First-principles data

[PBEsol] MnIrCoGe (space group F-43m): Debye temperature from elastic wave velocities = 351.5 K
[HSE06+D3(BJ)] C12H6Se6 (space group C2/c): computed lowest direct bandgap = 1.678 eV
[optB86b-vdW] MgZrCoIn (space group F-43m): formation enthalpy = -0.16 eV/atom
[rev-vdW-DF2] Ta4MoTe10 (space group R3m): density of states N(E) averaged over approximately E_F ± 0.4 eV = 0.582 states/eV per atom
[LDA] ordered Cd0.75Hg0.25S (space group Amm2), -1.5% (010) biaxial strain: harmonic mean of the directional hole effective masses = 0.289 m₀, strain-induced change in total energy = 2.921 meV atom⁻¹, average in-plane stress (tensile positive) = -1.264 GPa
[MACE-MPA-0 (machine-learned potential)] Co2Cu4AgMg (space group Pmm2): V/N = 13.3 Å³/atom
[vdW-DF2] C6H6IN (space group P21/m) (remark: doubtful: it includes the strain energy of another functional's geometry): formation enthalpy = -0.12 eV/atom
[r²SCAN] Nb4FeIr3 (space group I4/mmm): lowest q = 0 optical phonon frequency ν_opt (minus sign if imaginary) = 85.91 cm⁻¹
[HSE06] Bi2GeO5 (space group Cmc21): computed lowest direct bandgap = 3.850 eV, median ħω of optical transitions = 8.130 eV; vs experimental value: Bi2GeO5 (orthorhombic, Cmc21): optical gap = 3.35 eV (powder, nanostructure, from absorption edge near 370 nm, nanosheet microflowers, UV-vis diffuse reflectance)
[PBEsol] YAg3Sb2 (space group P-3m1), with the lattice vectors of LaAg3Sb2: average distance from each atom to its closest neighbor = 2.890 Å, mean Y-site bond distance (CN = 6) = 3.158 Å
[BEEF-vdW] Ba2RhPdSn4 (space group Amm2): formation enthalpy = -0.66 eV/atom
[r²SCAN] Ta3Sn (space group Pm-3n), at 4 GPa: cell parameter a = 5.263 Å, theoretical density = 15.07 g/cc, average distance from each atom to its closest neighbor = 2.709 Å, minimum first-shell coordination distance d_min of Ta = 2.632 Å, maximum distance from Ta to its first-shell neighbors = 3.223 Å, ΔV/V = -1.988 %; vs experimental value: Ta3Sn (Pm-3n) at ambient pressure: a = 5.278 Å (X-ray diffraction)